DFT results

ZnAu₂SiS₄ [Pc, #7] by DFT (r2SCAN) -> volume per atom 22.2 Å³ per atom
strontium calcium magnesium oxide (SrCa₄MgO₆) [C2/m, #12] by hybrid DFT (HSE06) -> volume per atom 13.7 Å³ per atom
Cu2AlBS4 [C2] by hybrid DFT (HSE06) -> volume per atom 16.3 Å³ per atom
YbSe [Pm-3m] by MS0 -> volume per atom 22.7 Å³ per atom [expt.: YbSe (Fm-3m): volume 26.09 Å³/atom (diffraction)]
Zr₂FeIn₃ intermetallic [P6₃/mmc, #194] by DFT (PBEsol) (remark: not the ground state) -> volume per atom 19.5 Å³ per atom
V₂W₂Mo₃ intermetallic [C2/m, #12], -0.75% biaxial strain in the (001) plane by DFT (PBEsol) -> volume per atom 14.6 Å³ per atom
Sc₂Sb₂Se₃Te₃ [Pm, #6], at 4 GPa by OFR2 -> volume per atom 25.4 Å³ per atom
D03 AlCu₃ by DFT (r2SCAN) -> volume per atom 12.1 Å³ per atom
niobium molybdenum telluride (Nb₂MoTe₆) [C2/m, #12] by vdW-DF2 -> volume per atom 30.9 Å³ per atom
W₃Mo₄ intermetallic [Fmm2, #42], at 6 GPa by DFT (r2SCAN) -> volume per atom 15.5 Å³ per atom
BaAg2GeSSe3 [Cm], -2.25% uniaxial strain along [100] by DFT (r2SCAN) -> volume per atom 25.8 Å³ per atom
PtTi [P213] by hybrid DFT (HSE06) -> volume per atom 16.0 Å³ per atom [expt.: PtTi (Pm-3m): volume 16.26 Å³/atom (diffraction)]
Ni₃IrGe₂Si₂ [Pm, #6], +1.2% uniaxial strain along [001] by DFT (PBEsol) -> volume per atom 13.2 Å³ per atom
gold indium antimonide (Au₂InSb) [P-1, #2] by PET-OMat-S (machine-learned potential) -> volume per atom 22.8 Å³ per atom
Mg₃BeS₂Se₂ [R3m, #160], -0.75% biaxial strain in the (10-10) plane by PET-OMAD-S (machine-learned potential) -> volume per atom 21.8 Å³ per atom
Cu2HgSiSe2Te2 [Aem2] by DFT (r2SCAN) -> volume per atom 25.5 Å³ per atom